At the rVV10 level, H2NiO2 in P-3m1 shows an elastic constant C<sub>44</sub> of 33.74 GPa, a highest spin magnetic moment among all atomic sites of 1.612 μ_B and a Poisson's ratio (Hill) of 0.250. Experiment gives it an ordered moment of 2 μB (beta, brucite type, powder, for Ni, neutron diffraction). At the PBE+D3(BJ) level, PtSSe in C2/m (under biaxial strain of -2.4% in the (001) plane, other dimensions fixed) shows a mean NN distance of 2.420 Å, a shortest Se–neighbor distance in the first coordination shell of 2.482 Å and a maximum distance from Se to its first-shell neighbors of 2.509 Å. At the HSE level, a freestanding sheet of GeSnSe<sub>4</sub> (using the ZrSnSe<sub>4</sub> cell parameters) shows a theoretical minimum direct band gap of 1.199 eV. At the HSE03 level, BiSbO<sub>4</sub> (bismuth antimonate) in Cmmm shows a theoretical band gap of 1.78 eV. At the r²SCAN0 level, the zinc titanium tin oxide Zn<sub>2</sub>TiSnO<sub>6</sub> in R3 (+1.5% uniaxial deformation along [0001]) shows a theoretical band gap of 5.41 eV. According to rVV10, Sc<sub>2</sub>Ge<sub>2</sub>O<sub>5</sub> in P-3m1 has a lowest optical phonon frequency at Γ (imaginary shown as negative) of -149.9 cm⁻¹. At the DFT-LDA level, SrBrI in P3m1 shows an elastic constant C<sub>33</sub> of 20.70 GPa and an elastic constant C<sub>44</sub> of 7.44 GPa. At the vdW-DF-cx level, Mn2CrO4 in C2/c shows a theoretical band gap of 0.27 eV. At the r²SCAN level, Ni<sub>2</sub>MgSn intermetallic in Fm-3m shows a density of states N(E) averaged over approximately E<sub>F</sub> ± 0.2 eV of 0.474 states/eV per atom and an average Fermi velocity of 6.779 10⁵ m/s. According to WC, L10 PtZn in P4/mmm ((001) biaxial strain, ε = +0.5%) has a theoretical band gap of 0.00 eV. According to HSEsol, the hafnium zirconium titanium oxide Hf<sub>2</sub>ZrTiO<sub>8</sub> in Cmmm has a theoretical minimum direct band gap of 4.146 eV. At the GGA-PBE level, the nickel palladium silicide NiPdSi<sub>2</sub> in P2<sub>1</sub>/m shows a density of states N(E) averaged over approximately E<sub>F</sub> ± 0.2 eV of 0.353 states/eV per atom.